Relaxed structures from a DFT study of Ni on Ta's site in LiTaO3 (R3c)

They can include metastable forms and reference structures, such as a clean host or a free molecule. Learned potentials proposed many of the starting structures, and made any amorphous part.

A periodic cell (Li16NiO48Ta15, charge -1), relaxed in r2SCAN with forces of up to 0.14 eV/Å left:
80
Lattice="5.1374 -8.8982 0 -5.1374 -8.8982 0 -5.1374 -2.9661 -9.201" pbc="T T T"
Li 0 -11.852 -9.055
Li -5.13 -11.834 -9.149
Li -7.685 -7.434 -9.148
Li -2.593 -7.416 -9.147
Ta -5.14 -14.828 -8.495
Ta -7.755 -10.406 -8.467
Ta -2.53 -10.409 -8.465
Ta -5.136 -5.874 -8.459
O -4.148 -16.15 -7.487
O -6.781 -15.023 -7.487
O -1.64 -15.034 -7.507
O -4.486 -13.307 -7.491
O -6.707 -11.694 -7.504
O -4.201 -10.599 -7.507
O -7.077 -8.851 -7.516
O -1.927 -8.853 -7.511
O -4.131 -7.234 -7.509
O -4.216 -19.551 -7.44
O -1.51 -11.661 -7.432
O -4.547 -4.368 -7.432
Li -5.137 -8.903 -6.861
Li -2.479 -13.308 -6.818
Li -0.014 -8.979 -6.826
Li -2.635 -4.391 -6.812
Ni 0.002 -11.861 -6.259
Ta -2.563 -16.321 -6.193
Ta -5.141 -11.866 -6.19
Ta -2.574 -7.415 -6.193
O -3.554 -17.624 -5.199
O -3.184 -14.761 -5.227
O -6.168 -13.177 -5.222
O -0.958 -13.077 -5.168
O -3.511 -12.058 -5.199
O -0.582 -10.423 -5.174
O -5.781 -10.33 -5.22
O -3.571 -8.743 -5.22
O -6.059 -7.617 -5.21
O -0.923 -7.648 -5.218
O -3.213 -5.899 -5.204
O -3.606 -3.174 -5.16
Li -2.531 -10.403 -4.754
Li -5.135 -5.89 -4.663
Li 2.542 -10.387 -4.638
Li 0.02 -5.931 -4.55
Ta -2.546 -13.332 -3.913
Ta -5.136 -8.9 -3.85
Ta -0.003 -8.919 -3.909
Ta -2.596 -4.434 -3.909
Li 0.008 -11.857 -3.568
O -1.645 -18.002 -2.898
O -1.563 -14.664 -2.92
O -4.194 -13.557 -2.917
O 0.918 -13.559 -2.901
O -1.927 -11.811 -2.897
O -4.143 -10.214 -2.883
O 1.01 -10.214 -2.901
O -1.64 -9.1 -2.912
O -4.491 -7.371 -2.897
O 0.636 -7.376 -2.921
O -1.579 -5.745 -2.906
O -1.93 -2.913 -2.924
Li -2.575 -7.408 -2.251
Li 2.568 -7.42 -2.265
Li 0.011 -2.96 -2.238
Ta -0.021 -14.791 -1.577
Ta -2.522 -10.389 -1.583
Ta 2.542 -10.419 -1.576
Ta -0.001 -5.93 -1.573
O -1.009 -16.157 -0.613
O -3.56 -11.668 -0.572
O 1.943 -8.874 -0.578
O -3.206 -8.838 -0.615
O -1.018 -7.231 -0.596
O 1.636 -6.158 -0.595
O -3.529 -6.137 -0.57
O -0.617 -4.386 -0.612
O -0.922 -1.683 -0.601
O -0.682 -13.332 -0.546
O 1.609 -11.718 -0.546
O -0.935 -10.541 -0.541

A periodic cell (Li16NiO48Ta15, charge -1, atomic moments summing to 1.9 μB), relaxed in r2SCAN with forces of up to 0.17 eV/Å left:
80
Lattice="5.1374 -8.8982 0 -5.1374 -8.8982 0 -5.1374 -2.9661 -9.201" pbc="T T T"
Li -5.142 -11.84 -9.174
Li -7.673 -7.419 -9.182
Li -2.58 -7.434 -9.191
Li -0.001 -11.898 -8.958
Ta -5.135 -14.83 -8.482
Ta -7.744 -10.398 -8.454
Ta -2.532 -10.419 -8.454
Ta -5.12 -5.915 -8.477
O -4.143 -16.157 -7.515
O -1.65 -15.052 -7.543
O -6.785 -15.029 -7.525
O -4.476 -13.309 -7.511
O -6.694 -11.71 -7.525
O -1.51 -11.68 -7.475
O -4.203 -10.599 -7.517
O -7.061 -8.858 -7.513
O -1.914 -8.853 -7.518
O -4.127 -7.276 -7.531
O -4.5 -4.429 -7.54
O -4.188 -19.538 -7.417
Li -5.132 -8.906 -6.889
Li -2.657 -4.396 -6.871
Li -2.427 -13.316 -6.834
Li -0.008 -8.989 -6.818
Ta -2.563 -16.312 -6.199
Ta -5.133 -11.871 -6.188
Ni 0.011 -11.826 -6.187
Ta -2.566 -7.418 -6.201
O -3.564 -17.61 -5.212
O -3.166 -14.755 -5.242
O -6.168 -13.173 -5.23
O -0.98 -13.102 -5.22
O -3.514 -12.05 -5.193
O -5.782 -10.325 -5.235
O -0.661 -10.3 -5.206
O -3.568 -8.733 -5.221
O -6.051 -7.61 -5.222
O -0.931 -7.597 -5.219
O -3.224 -5.88 -5.235
O -3.582 -3.187 -5.223
Li -2.608 -19.284 -4.66
Li 0 -14.762 -4.666
Li -2.544 -10.392 -4.613
Li 0.027 -5.917 -4.522
Ta -2.5 -13.314 -3.922
Ta -5.138 -8.892 -3.885
Ta -0.038 -8.944 -3.926
Ta -2.597 -4.46 -3.896
O -1.937 -2.909 -2.96
O -1.648 -17.989 -2.919
O -1.542 -14.671 -2.933
O -4.173 -13.575 -2.939
O 0.932 -13.56 -2.888
O -1.917 -11.801 -2.899
O -4.143 -10.217 -2.917
O 1.001 -10.229 -2.934
O -1.662 -9.088 -2.897
O -4.475 -7.376 -2.909
O 0.628 -7.381 -2.935
O -1.567 -5.757 -2.934
Li 0.003 -11.864 -2.281
Li 2.538 -7.403 -2.276
Li 0.014 -3.004 -2.283
Li -2.544 -7.401 -2.249
Ta -0.012 -14.85 -1.58
Ta -2.575 -10.372 -1.581
Ta 2.579 -10.389 -1.597
Ta 0.022 -5.949 -1.593
O -0.634 -4.41 -0.66
O -0.998 -16.172 -0.609
O -0.647 -13.307 -0.621
O -3.567 -11.711 -0.63
O 1.562 -11.707 -0.634
O -0.927 -10.579 -0.607
O -3.227 -8.854 -0.594
O 1.938 -8.867 -0.603
O -1.017 -7.242 -0.613
O 1.657 -6.162 -0.618
O -3.517 -6.148 -0.577
O -0.928 -1.7 -0.63

A periodic cell (Li16NiO48Ta15, charge +1), relaxed in r2SCAN with forces of up to 0.57 eV/Å left:
80
Lattice="5.1374 -8.8982 0 -5.1374 -8.8982 0 -5.1374 -2.9661 -9.201" pbc="T T T"
Li -5.125 -11.904 -9.154
Li -7.674 -7.41 -9.179
Li -5.136 -2.985 -9.175
Li -2.584 -7.4 -9.141
Ta -5.149 -14.849 -8.487
Ta -7.743 -10.384 -8.454
Ta -2.556 -10.387 -8.479
Ta -5.126 -5.879 -8.489
O -4.534 -4.282 -7.565
O -4.271 -19.447 -7.539
O -4.126 -16.116 -7.482
O -6.794 -15.032 -7.524
O -1.636 -15.002 -7.544
O -4.535 -13.293 -7.521
O -1.563 -11.712 -7.513
O -4.218 -10.606 -7.511
O -7.053 -8.837 -7.523
O -1.947 -8.839 -7.539
O -4.135 -7.206 -7.507
O -6.761 -11.698 -7.448
Li -2.629 -13.341 -6.98
Li -5.123 -8.882 -6.87
Li -0.029 -8.908 -6.856
Li -2.621 -4.483 -6.934
Ni -0.045 -11.732 -6.464
Ta -2.511 -16.309 -6.203
Ta -5.147 -11.858 -6.185
Ta -2.576 -7.422 -6.193
O -0.623 -10.279 -5.368
O -3.524 -17.569 -5.19
O -3.023 -14.68 -5.25
O -6.218 -13.147 -5.203
O -3.457 -12.105 -5.23
O -5.769 -10.332 -5.213
O -3.556 -8.747 -5.22
O -6.014 -7.628 -5.233
O -0.914 -7.6 -5.247
O -3.201 -5.881 -5.207
O -0.324 -12.948 -5.107
O 0.971 -12.268 -5.023
Li -2.499 -10.415 -4.666
Li -5.095 -14.891 -4.607
Li -5.079 -6.021 -4.536
Li -2.483 -19.096 -4.421
Ta -0.024 -8.955 -3.969
Ta -5.106 -8.914 -3.87
Ta -2.68 -13.323 -3.799
Ta -2.543 -4.565 -3.816
O -1.543 -14.621 -2.956
O -1.657 -9.125 -2.968
O -2.005 -2.906 -3.014
O -1.643 -18.011 -2.94
O -4.265 -13.532 -2.9
O -1.907 -11.811 -2.933
O -4.14 -10.24 -2.901
O 1.005 -10.197 -2.935
O -4.492 -7.369 -2.915
O 0.603 -7.355 -2.948
O 0.96 -13.594 -2.836
O -1.586 -5.821 -2.85
Li -2.579 -16.327 -2.332
Li 0.013 -11.868 -2.31
Li -2.591 -7.483 -2.244
Li -0.072 -2.937 -2.217
Ta -0.012 -14.838 -1.559
Ta -2.546 -10.375 -1.594
Ta 2.539 -10.388 -1.591
Ta 0.009 -6.017 -1.515
O -0.923 -1.724 -0.684
O -1.025 -16.18 -0.639
O -0.663 -13.314 -0.596
O -3.55 -11.671 -0.59
O 1.562 -11.714 -0.625
O -0.908 -10.587 -0.629
O 1.923 -8.87 -0.599
O -3.178 -8.828 -0.637
O -0.986 -7.293 -0.552
O -3.508 -6.146 -0.575
O 1.668 -6.142 -0.62
O -0.609 -4.418 -0.62

A periodic cell (Li16NiO48Ta15, charge +1, atomic moments summing to 1.7 μB), relaxed in r2SCAN with forces of up to 0.39 eV/Å left:
80
Lattice="5.1374 -8.8982 0 -5.1374 -8.8982 0 -5.1374 -2.9661 -9.201" pbc="T T T"
Li -2.574 -16.31 -9.166
Li -5.127 -11.874 -9.161
Li -2.567 -7.418 -9.165
Li -0.003 -11.868 -9.105
Ta -5.149 -14.835 -8.486
Ta -7.742 -10.401 -8.469
Ta -2.54 -10.412 -8.462
Ta -5.122 -5.894 -8.467
O -4.254 -19.522 -7.492
O -4.123 -16.129 -7.5
O -6.782 -15.047 -7.508
O -1.625 -15.003 -7.508
O -4.519 -13.291 -7.522
O -6.724 -11.694 -7.498
O -1.51 -11.716 -7.472
O -4.2 -10.601 -7.51
O -1.912 -8.863 -7.519
O -7.072 -8.846 -7.521
O -4.134 -7.24 -7.507
O -4.493 -4.34 -7.496
Li -2.609 -13.333 -6.938
Li -5.132 -8.907 -6.866
Li 0.018 -8.914 -6.881
Li -2.593 -4.443 -6.865
Ni 0.033 -11.865 -6.377
Ta -2.533 -16.324 -6.2
Ta -5.143 -11.853 -6.191
Ta -2.585 -7.441 -6.193
O -3.106 -14.717 -5.252
O -0.576 -10.483 -5.256
O -3.598 -3.114 -5.265
O -3.559 -17.598 -5.2
O -6.188 -13.156 -5.222
O -0.786 -13.087 -5.24
O -3.488 -12.087 -5.219
O -5.78 -10.326 -5.223
O -3.566 -8.755 -5.218
O -0.912 -7.706 -5.239
O -6.039 -7.623 -5.22
O -3.186 -5.897 -5.213
Li -2.537 -10.421 -4.623
Li 2.541 -10.371 -4.61
Li -5.086 -5.965 -4.584
Li -0.018 -5.944 -4.588
Ta -5.139 -8.91 -3.869
Ta 0.042 -8.874 -3.856
Ta -2.591 -4.472 -3.881
Ta -2.649 -13.34 -3.843
O -1.634 -9.127 -2.957
O -1.647 -18.001 -2.915
O -1.57 -14.646 -2.938
O -4.241 -13.539 -2.901
O 0.901 -13.55 -2.927
O -1.907 -11.821 -2.932
O -4.136 -10.231 -2.906
O 0.997 -10.209 -2.904
O -4.49 -7.366 -2.919
O 0.639 -7.346 -2.916
O -1.583 -5.754 -2.898
O -1.952 -2.913 -2.949
Li 0.004 -11.863 -2.264
Li -2.574 -7.433 -2.283
Li 2.574 -7.417 -2.258
Li -0.035 -2.949 -2.253
Ta -0.012 -14.838 -1.585
Ta -2.558 -10.376 -1.59
Ta 2.569 -10.397 -1.588
Ta -0.018 -5.937 -1.52
O -1.017 -16.153 -0.624
O -0.644 -13.3 -0.62
O -3.559 -11.683 -0.592
O 1.568 -11.705 -0.616
O -0.922 -10.584 -0.619
O 1.95 -8.863 -0.589
O -3.194 -8.84 -0.631
O -1.013 -7.26 -0.594
O -3.523 -6.144 -0.582
O 1.633 -6.147 -0.591
O -0.64 -4.391 -0.591
O -0.916 -1.7 -0.625

A periodic cell (Li16NiO48Ta15, charge +3), relaxed in r2SCAN with forces of up to 0.50 eV/Å left:
80
Lattice="5.1374 -8.8982 0 -5.1374 -8.8982 0 -5.1374 -2.9661 -9.201" pbc="T T T"
Li -2.583 -16.315 -9.158
Li -2.567 -7.361 -9.154
Li -5.115 -11.925 -9.142
Ta -5.148 -14.847 -8.49
Ta -7.713 -10.388 -8.466
Ta -2.581 -10.383 -8.52
Ta -5.144 -5.883 -8.476
O -4.318 -19.402 -7.626
O -4.107 -16.106 -7.492
O -6.794 -15.067 -7.526
O -1.629 -14.983 -7.497
O -4.557 -13.288 -7.513
O -1.561 -11.723 -7.508
O -4.21 -10.633 -7.516
O -1.939 -8.879 -7.501
O -7.059 -8.837 -7.516
O -4.135 -7.203 -7.491
O -4.539 -4.267 -7.538
O -6.794 -11.698 -7.413
Li -2.588 -4.503 -6.965
Li -5.137 -17.734 -6.92
Li -2.662 -13.35 -6.939
Li -5.133 -8.9 -6.85
Ni -0.038 -11.661 -6.557
Ta -2.508 -16.315 -6.193
Ta -5.148 -11.865 -6.178
Ta -2.59 -7.426 -6.193
O -0.676 -10.299 -5.452
O -3.544 -17.594 -5.208
O -3.063 -14.698 -5.227
O -6.204 -13.161 -5.177
O -3.451 -12.13 -5.225
O -5.756 -10.327 -5.221
O -3.566 -8.736 -5.211
O -6.025 -7.623 -5.215
O -0.912 -7.627 -5.238
O -3.19 -5.858 -5.203
O -0.211 -12.757 -5.053
O 1.047 -12.234 -5.12
Li -5.097 -14.871 -4.692
Li -2.537 -10.415 -4.67
Li -2.477 -19.118 -4.461
Li -5.082 -6.042 -4.457
Ta -5.114 -8.921 -3.863
Ta 0.014 -8.866 -3.927
Ta -2.741 -13.354 -3.77
Ta -2.499 -4.602 -3.773
O -1.539 -14.617 -2.969
O 0.991 -10.259 -2.996
O -1.634 -9.162 -2.995
O -1.978 -2.934 -2.982
O -1.657 -18.034 -2.947
O 0.962 -13.595 -2.861
O -4.31 -13.546 -2.861
O -1.931 -11.838 -2.926
O -4.14 -10.239 -2.892
O -4.501 -7.371 -2.911
O 0.636 -7.376 -2.91
O -1.577 -5.871 -2.814
Li -2.518 -16.331 -2.349
Li -0.01 -11.892 -2.289
Li -2.62 -7.513 -2.252
Li -0.059 -2.915 -2.225
Ta -0.002 -14.834 -1.558
Ta -2.537 -10.384 -1.601
Ta 2.541 -10.409 -1.607
Ta -0.014 -5.981 -1.474
O -1.041 -16.173 -0.652
O -3.15 -8.819 -0.661
O -0.937 -1.722 -0.661
O -0.66 -13.314 -0.598
O 1.555 -11.714 -0.626
O -3.57 -11.648 -0.566
O -0.907 -10.595 -0.629
O 1.922 -8.876 -0.618
O -3.503 -6.147 -0.581
O 1.663 -6.116 -0.587
O -0.632 -4.414 -0.569
O -0.963 -7.298 -0.519
Li -5.114 -8.885 -0.076

A periodic cell (Li16NiO48Ta15, charge -2, atomic moments summing to 1 μB), relaxed in r2SCAN with forces of up to 0.12 eV/Å left:
80
Lattice="5.1374 -8.8982 0 -5.1374 -8.8982 0 -5.1374 -2.9661 -9.201" pbc="T T T"
Li -5.135 -11.823 -9.154
Li -7.66 -7.433 -9.152
Li -2.601 -7.437 -9.151
Li 0.006 -11.891 -9.017
Ta -5.139 -14.83 -8.491
Ta -7.761 -10.406 -8.462
Ta -2.52 -10.415 -8.458
Ta -5.116 -5.905 -8.48
O -4.151 -16.154 -7.486
O -6.782 -15.024 -7.493
O -1.636 -15.045 -7.51
O -4.479 -13.31 -7.489
O -6.698 -11.696 -7.508
O -1.511 -11.676 -7.455
O -4.199 -10.598 -7.506
O -7.075 -8.853 -7.51
O -1.91 -8.86 -7.5
O -4.122 -7.28 -7.525
O -4.471 -4.446 -7.541
O -4.2 -19.544 -7.44
Li -5.136 -8.901 -6.87
Li -2.453 -13.315 -6.82
Li -0.011 -9.005 -6.791
Li -2.652 -4.386 -6.834
Ni 0.001 -11.867 -6.26
Ta -2.569 -16.314 -6.19
Ta -5.138 -11.866 -6.188
Ta -2.569 -7.412 -6.188
O -3.559 -17.611 -5.195
O -3.191 -14.76 -5.226
O -6.16 -13.178 -5.224
O -0.978 -13.095 -5.157
O -3.512 -12.048 -5.195
O -5.785 -10.326 -5.221
O -3.568 -8.738 -5.211
O -6.058 -7.612 -5.208
O -0.931 -7.59 -5.201
O -3.228 -5.897 -5.214
O -0.637 -10.309 -5.097
O -3.592 -3.186 -5.15
Li -0.003 -14.779 -4.664
Li -2.541 -10.389 -4.68
Li 2.521 -10.385 -4.644
Li 0.014 -5.917 -4.515
Ta -2.528 -13.331 -3.919
Ta -5.14 -8.894 -3.852
Ta -0.046 -8.93 -3.913
Ta -2.604 -4.419 -3.922
Li -0.002 -11.832 -3.618
O -1.642 -17.993 -2.894
O -1.57 -14.667 -2.901
O 0.91 -13.559 -2.904
O -4.191 -13.543 -2.924
O -1.919 -11.791 -2.915
O -4.14 -10.21 -2.895
O 1.011 -10.205 -2.896
O -4.491 -7.369 -2.895
O 0.647 -7.347 -2.919
O -1.578 -5.743 -2.924
O -1.927 -2.91 -2.923
O -1.65 -9.057 -2.844
Li 2.547 -7.411 -2.252
Li -2.568 -7.384 -2.231
Li 0.009 -2.978 -2.243
Ta -0.019 -14.793 -1.576
Ta -2.527 -10.388 -1.579
Ta 2.539 -10.419 -1.58
Ta 0.009 -5.949 -1.598
O -0.997 -16.16 -0.608
O -3.554 -11.713 -0.629
O -3.223 -8.853 -0.596
O 1.943 -8.875 -0.578
O -1.019 -7.236 -0.601
O 1.644 -6.16 -0.597
O -3.519 -6.134 -0.582
O -0.635 -4.409 -0.643
O -0.926 -1.7 -0.619
O -0.678 -13.334 -0.543
O 1.606 -11.719 -0.545
O -0.941 -10.545 -0.53

A periodic cell (Li16NiO48Ta15, charge -2, atomic moments summing to 2.9 μB), relaxed in r2SCAN with forces of up to 0.16 eV/Å left:
80
Lattice="5.1374 -8.8982 0 -5.1374 -8.8982 0 -5.1374 -2.9661 -9.201" pbc="T T T"
Li -5.148 -11.829 -9.193
Li -7.659 -7.416 -9.192
Li -2.588 -7.446 -9.186
Li 0.006 -11.877 -8.927
Ta -5.139 -14.833 -8.479
Ta -7.739 -10.382 -8.464
Ta -2.547 -10.406 -8.464
Ta -5.122 -5.91 -8.467
O -4.19 -19.495 -7.509
O -4.147 -16.159 -7.512
O -6.784 -15.018 -7.515
O -1.651 -15.046 -7.529
O -4.473 -13.305 -7.52
O -6.69 -11.702 -7.526
O -1.561 -11.681 -7.518
O -4.218 -10.582 -7.519
O -7.05 -8.843 -7.523
O -1.921 -8.838 -7.531
O -4.131 -7.269 -7.52
O -4.504 -4.423 -7.518
Li -5.134 -8.896 -6.896
Li -2.423 -13.306 -6.825
Li -0.033 -9.047 -6.814
Li -2.676 -4.354 -6.827
Ta -2.577 -16.312 -6.19
Ta -5.135 -11.877 -6.192
Ni 0.007 -11.872 -6.161
Ta -2.559 -7.412 -6.188
O -3.548 -17.634 -5.21
O -3.215 -14.789 -5.228
O -6.131 -13.19 -5.225
O -1.03 -13.19 -5.21
O -3.504 -12.049 -5.207
O -5.781 -10.331 -5.226
O -0.635 -10.3 -5.201
O -3.563 -8.742 -5.22
O -6.056 -7.616 -5.219
O -0.924 -7.607 -5.219
O -3.221 -5.903 -5.217
O -3.476 -3.191 -5.203
Li 0 -14.776 -4.662
Li -2.519 -10.403 -4.649
Li 2.528 -10.406 -4.645
Li 0.004 -5.936 -4.502
Ta -2.499 -13.332 -3.927
Ta -0.029 -8.97 -3.929
Ta -5.138 -8.9 -3.889
Ta -2.612 -4.393 -3.924
O -1.64 -17.986 -2.91
O -1.562 -14.681 -2.907
O -4.194 -13.56 -2.948
O 0.917 -13.548 -2.904
O -1.914 -11.809 -2.905
O -4.147 -10.222 -2.91
O 1.008 -10.225 -2.901
O -1.659 -9.094 -2.899
O -4.477 -7.377 -2.916
O 0.632 -7.379 -2.948
O -1.569 -5.751 -2.947
O -1.907 -2.908 -2.911
Li 0.004 -11.86 -2.285
Li -2.529 -7.38 -2.267
Li 2.517 -7.4 -2.267
Li 0.017 -3.013 -2.253
Ta -0.003 -14.845 -1.588
Ta -2.575 -10.372 -1.585
Ta 2.584 -10.383 -1.584
Ta 0.003 -5.94 -1.629
O -0.992 -16.154 -0.611
O -0.641 -13.301 -0.618
O -3.563 -11.711 -0.621
O 1.572 -11.703 -0.616
O -0.924 -10.582 -0.611
O -3.222 -8.859 -0.606
O 1.923 -8.854 -0.621
O -1.014 -7.25 -0.646
O 1.645 -6.152 -0.642
O -3.49 -6.13 -0.617
O -0.63 -4.399 -0.649
O -0.92 -1.681 -0.606

A periodic cell (Li16NiO48Ta15, atomic moments summing to 0.9 μB), relaxed in r2SCAN with forces of up to 0.21 eV/Å left:
80
Lattice="5.1374 -8.8982 0 -5.1374 -8.8982 0 -5.1374 -2.9661 -9.201" pbc="T T T"
Li -2.59 -7.41 -9.154
Li -5.132 -11.841 -9.141
Li 0.005 -11.846 -9.067
Li -7.696 -7.434 -9.143
Ta -5.139 -14.827 -8.501
Ta -7.754 -10.406 -8.46
Ta -2.528 -10.427 -8.464
Ta -5.141 -5.878 -8.456
O -4.138 -16.141 -7.492
O -6.779 -15.035 -7.492
O -1.639 -15.029 -7.502
O -4.489 -13.307 -7.492
O -6.708 -11.696 -7.502
O -4.197 -10.604 -7.511
O -7.077 -8.85 -7.514
O -1.923 -8.872 -7.498
O -4.133 -7.236 -7.512
O -4.223 -19.55 -7.436
O -1.507 -11.685 -7.437
O -4.541 -4.361 -7.425
Li 0.002 -8.96 -6.853
Li -5.139 -8.904 -6.855
Li -2.496 -13.325 -6.831
Li -2.62 -4.401 -6.848
Ta -2.563 -16.324 -6.194
Ta -5.139 -11.863 -6.192
Ni -0.002 -11.865 -6.246
Ta -2.579 -7.424 -6.21
O -3.574 -17.634 -5.213
O -3.182 -14.767 -5.222
O -6.183 -13.17 -5.217
O -0.944 -13.082 -5.16
O -3.517 -12.067 -5.192
O -0.618 -10.451 -5.2
O -5.774 -10.326 -5.224
O -3.575 -8.731 -5.215
O -0.926 -7.663 -5.22
O -6.064 -7.62 -5.208
O -3.21 -5.886 -5.215
O -3.62 -3.173 -5.177
Li -2.571 -10.396 -4.669
Li -5.14 -5.899 -4.659
Li -7.717 -10.375 -4.649
Li 0.013 -5.919 -4.566
Ta -2.564 -13.339 -3.908
Ta -5.142 -8.896 -3.85
Ta 0.016 -8.866 -3.89
Ta -2.573 -4.477 -3.879
Li -0.018 -11.899 -3.494
O 1 -10.245 -2.952
O -1.655 -18.011 -2.905
O -1.56 -14.659 -2.919
O -4.202 -13.561 -2.904
O 0.927 -13.568 -2.899
O -1.931 -11.81 -2.903
O -4.134 -10.212 -2.893
O -1.628 -9.117 -2.931
O -4.493 -7.374 -2.893
O 0.651 -7.376 -2.902
O -1.565 -5.77 -2.902
O -1.934 -2.923 -2.932
Li 2.592 -7.419 -2.257
Li 0.01 -2.953 -2.26
Li -2.579 -7.429 -2.249
Ta -0.02 -14.798 -1.573
Ta -2.529 -10.392 -1.575
Ta 2.547 -10.424 -1.582
Ta 0.006 -5.923 -1.535
O -1.012 -16.161 -0.611
O -3.567 -11.665 -0.569
O 1.606 -11.715 -0.558
O 1.936 -8.877 -0.595
O -3.199 -8.836 -0.621
O -1.013 -7.234 -0.59
O 1.64 -6.153 -0.583
O -3.529 -6.141 -0.563
O -0.628 -4.385 -0.597
O -0.927 -1.688 -0.606
O -0.678 -13.332 -0.546
O -0.936 -10.542 -0.544

A periodic cell (Li16NiO48Ta15, atomic moments summing to 2.7 μB), relaxed in r2SCAN with forces of up to 0.15 eV/Å left:
80
Lattice="5.1374 -8.8982 0 -5.1374 -8.8982 0 -5.1374 -2.9661 -9.201" pbc="T T T"
Li -2.586 -7.427 -9.156
Li -5.126 -11.868 -9.15
Li -7.679 -7.426 -9.148
Li -0.042 -11.87 -9.047
Ta -5.143 -14.848 -8.511
Ta -2.542 -10.421 -8.464
Ta -5.124 -5.867 -8.452
Ta -7.788 -10.405 -8.447
O -4.261 -19.514 -7.453
O -4.138 -16.133 -7.481
O -6.779 -15.049 -7.512
O -1.633 -15.002 -7.504
O -4.532 -13.288 -7.51
O -6.763 -11.693 -7.455
O -1.595 -11.72 -7.534
O -4.235 -10.592 -7.525
O -1.936 -8.858 -7.51
O -7.083 -8.842 -7.52
O -4.139 -7.235 -7.496
O -4.5 -4.359 -7.467
Li -2.61 -13.322 -6.967
Li -5.143 -8.899 -6.864
Li -2.594 -4.498 -6.911
Li -0.026 -8.961 -6.821
Ni 0.026 -11.849 -6.253
Ta -2.54 -16.318 -6.203
Ta -5.141 -11.847 -6.207
Ta -2.574 -7.427 -6.203
O -3.545 -17.581 -5.191
O -3.127 -14.717 -5.241
O -6.165 -13.164 -5.195
O -0.798 -13.056 -5.186
O -3.482 -12.081 -5.233
O -0.588 -10.395 -5.162
O -5.753 -10.318 -5.217
O -3.556 -8.731 -5.202
O -6.043 -7.619 -5.217
O -0.919 -7.64 -5.223
O -3.175 -5.852 -5.235
O -3.465 -3.041 -5.158
Li -2.522 -19.183 -4.56
Li -2.528 -10.414 -4.634
Li -5.081 -5.959 -4.608
Li 0.008 -5.97 -4.586
Ta -2.674 -13.345 -3.852
Ta -5.123 -8.899 -3.855
Ta -0.008 -8.918 -3.925
Ta -2.51 -4.514 -3.84
Li -0.055 -11.805 -3.33
O 0.893 -13.52 -2.997
O -1.631 -18.014 -2.91
O -1.582 -14.631 -2.932
O -4.268 -13.54 -2.912
O -1.956 -11.813 -2.925
O -4.135 -10.211 -2.887
O 1.043 -10.237 -2.946
O -1.634 -9.115 -2.904
O 0.627 -7.368 -2.917
O -4.489 -7.336 -2.927
O -1.588 -5.828 -2.868
O -1.916 -2.959 -2.881
Li 2.556 -7.438 -2.255
Li -2.597 -7.459 -2.235
Li -0.012 -2.944 -2.195
Ta -0.025 -14.801 -1.592
Ta -2.535 -10.383 -1.572
Ta 2.545 -10.414 -1.575
Ta -0.009 -5.981 -1.502
O -1.011 -16.135 -0.639
O -0.665 -13.319 -0.577
O -3.56 -11.684 -0.585
O -0.939 -10.549 -0.555
O 1.921 -8.855 -0.631
O -3.213 -8.837 -0.609
O -1.013 -7.272 -0.551
O -3.525 -6.131 -0.595
O 1.653 -6.134 -0.62
O -0.627 -4.416 -0.59
O -0.92 -1.697 -0.617
O 1.609 -11.708 -0.543

A periodic cell (Li16NiO48Ta15, charge +2, atomic moments summing to 0.9 μB), relaxed in r2SCAN with forces of up to 0.36 eV/Å left:
80
Lattice="5.1374 -8.8982 0 -5.1374 -8.8982 0 -5.1374 -2.9661 -9.201" pbc="T T T"
Li -2.558 -16.313 -9.163
Li -5.105 -11.931 -9.147
Li -2.573 -7.382 -9.138
Ta -5.147 -14.853 -8.486
Ta -7.722 -10.392 -8.474
Ta -2.574 -10.363 -8.489
Ta -5.137 -5.87 -8.476
O -4.326 -19.39 -7.617
O -4.537 -4.252 -7.564
O -4.119 -16.113 -7.482
O -6.793 -15.043 -7.525
O -1.632 -14.987 -7.513
O -4.555 -13.285 -7.519
O -1.569 -11.716 -7.511
O -4.216 -10.616 -7.51
O -7.059 -8.843 -7.522
O -1.963 -8.83 -7.536
O -4.144 -7.183 -7.486
O -6.799 -11.693 -7.405
Li -7.736 -13.402 -6.991
Li -2.66 -13.353 -6.961
Li -5.124 -8.891 -6.854
Li -0.039 -8.858 -6.878
Ni -0.05 -11.642 -6.559
Ta -2.506 -16.322 -6.201
Ta -5.146 -11.866 -6.178
Ta -2.583 -7.417 -6.188
O -0.641 -10.275 -5.405
O -3.528 -17.588 -5.202
O -3.051 -14.694 -5.234
O -6.197 -13.161 -5.174
O -3.455 -12.123 -5.225
O -5.762 -10.334 -5.213
O -3.559 -8.737 -5.214
O -6.024 -7.631 -5.215
O -0.924 -7.606 -5.243
O -3.197 -5.842 -5.2
O -0.168 -12.784 -5.064
O 1.03 -12.255 -5.099
Li -5.092 -14.904 -4.66
Li -2.503 -10.419 -4.694
Li -2.47 -19.104 -4.433
Li -5.063 -6.072 -4.439
Ta -0.009 -8.938 -3.958
Ta -5.105 -8.93 -3.866
Ta -2.747 -13.358 -3.781
Ta -2.482 -4.61 -3.766
O -1.542 -14.617 -2.97
O -1.909 -11.847 -2.955
O 1.012 -10.246 -2.97
O -1.642 -9.155 -2.979
O -1.982 -2.937 -2.986
O -1.64 -18.025 -2.931
O 0.969 -13.596 -2.863
O -4.321 -13.546 -2.866
O -4.135 -10.253 -2.901
O -4.497 -7.38 -2.903
O 0.615 -7.381 -2.932
O -1.579 -5.891 -2.813
Li -2.546 -16.337 -2.339
Li 0.008 -11.888 -2.273
Li -2.612 -7.531 -2.248
Li -0.07 -2.926 -2.21
Ta -0.005 -14.838 -1.557
Ta -2.54 -10.399 -1.605
Ta 2.535 -10.396 -1.588
Ta -0.003 -6.017 -1.477
O -0.932 -1.729 -0.674
O -1.035 -16.166 -0.643
O -0.657 -13.31 -0.605
O -3.558 -11.679 -0.592
O 1.562 -11.715 -0.615
O -0.908 -10.599 -0.631
O 1.93 -8.869 -0.601
O -3.161 -8.842 -0.646
O -3.501 -6.147 -0.586
O 1.672 -6.13 -0.608
O -0.62 -4.434 -0.584
O -0.973 -7.317 -0.518
Li -5.133 -8.91 -0.048
